Experiment gives unstrained PtGe (Pnma) a volume of 16.08 Å³/atom (diffraction).
Task: estimate the MACE-MPA-0 (machine-learned potential) result for MnP-type PtGe (Pnma) (+0.8% biaxial strain in the (001) plane).
Answer: volume per atom 17 Å³ per atom

Q: What does DFT (PBE) give for NaLaHf2O6 (P4/mmm, #123)?
A: The calculated density is 7.291 g/cm3, the ⟨dNN⟩ is 2.219 Å, the lattice constant a is 4.101 Å, the lattice constant c is 8.325 Å and the avg. NN distance at the Hf site (6 neighbors) is 2.074 Å.